With GLLB-SC, we obtain for Cd2SSe in Cm (+4.5% shear strain between [100] and [010]) a calculated smallest direct gap of 1.690 eV.
Calculations on RbO4Cl in F-43m with PBE0@PBE yield a calculated smallest direct gap of 7.798 eV.
With HSEsol, we obtain for TiWO5 in Pmn21 (-0.5% biaxial strain in the (001) plane) a calculated smallest direct gap of 3.030 eV.
Measurements on unstrained CaF2 (Fm-3m) find a smallest direct gap of 12.1 eV (far-UV reflectance). With DFT (r2SCAN), we obtain for CaF2 in Fm-3m (+0.5% biaxial strain in the (111) plane) a calculated smallest direct gap of 8.258 eV.
Calculations on a two-dimensional (2D) nanosheet of MoWTe4 (-1.2% biaxial strain in its plane) with DFT (PBE) yield a calculated smallest direct gap of 1.099 eV.
Calculations on SnSiO4 in Cmmm (+0.5% uniaxial strain along [100]) with PBE+D3 yield a calculated smallest direct gap of 1.409 eV.
With GW (G₀W₀@PBE), we obtain for YNaGe2O6 in P4/mmm a calculated smallest direct gap of 3.920 eV.
With HSE06@PBE, we obtain for AlGaSe3 in C2/m (at 1 GPa) a calculated smallest direct gap of 1.005 eV.
With TPSS, we obtain for K2ClBr in R-3m a calculated smallest direct gap of 4.920 eV.
Experiment gives TlI (Cmcm) a band gap of 2.79 eV. With GW (G₀W₀@PBE), we obtain for CsCl-type TlI a calculated smallest direct gap of 2.718 eV.
With rev-vdW-DF2, we obtain for WMo3Se2Te6 in P3m1 (-1.5% uniaxial strain along [0001]) a calculated smallest direct gap of 0.855 eV.
As measured, SnO2 (P42/mnm) has a band gap of 3.7 eV (n-type). With HSE06@PBE, we obtain for SnO2 in C2221 a calculated smallest direct gap of 3.862 eV.
Calculations on SiWO5 in I4mm (at 5 GPa) with HSE06@PBE yield a calculated smallest direct gap of 3.668 eV.
Calculations on a sheet of As4SSe5 with HSE06@PBE yield a calculated smallest direct gap of 1.536 eV.
With DFT (PBEsol), we obtain for Ga3In4P6As in R3m a calculated smallest direct gap of 0.216 eV.
Experimentally, ZnSe0.5Te0.5 (alloy, F-43m) has a band gap of 2.3 eV. With HSE06@PBE, we obtain for Zn2SeTe in P3m1 a calculated smallest direct gap of 1.215 eV.
Calculations on GaIn3Te2Se2 in P3m1 (+1% biaxial strain in the (0001) plane, other dimensions held) with HSE06@PBE (remark: doubtful: a single step from semilocal orbitals may not be sound here) yield a calculated smallest direct gap of 0.571 eV.
With DFT (LDA), we obtain for Zr3N2O3 in Cmc21 (+2% biaxial strain in the (100) plane, other dimensions held) a calculated smallest direct gap of 2.795 eV.
With DFT (r2SCAN), we obtain for PbSi2C3 in P3m1 a calculated smallest direct gap of 1.373 eV.
Calculations on HgZnTe2 in P3m1 with DFT (PBEsol) yield a calculated smallest direct gap of 0.191 eV.
Calculations on SnSi3 in R3m with GW (G₀W₀@PBE) yield a calculated smallest direct gap of 0.907 eV.
Experiment gives unstrained CdSe (cubic, F-43m) a band gap of 1.77 eV (0 K value). With B3LYP, we obtain for zinc-blende CdSe in F-43m (+3% uniaxial strain along [001]) a calculated smallest direct gap of 1.488 eV.
With DFT (PBE), we obtain for Cd4SSe2Te in Cm (-3% uniaxial strain along [010]) a calculated smallest direct gap of 0.259 eV.
Experimentally, Al0.5Ga1.5O3 (alloy, monoclinic beta, C2/m) has a band gap of 5.15 eV (film, XPS energy loss onset). Calculations on AlGa3O6 in R3 with BLYP yield a calculated smallest direct gap of 3.650 eV.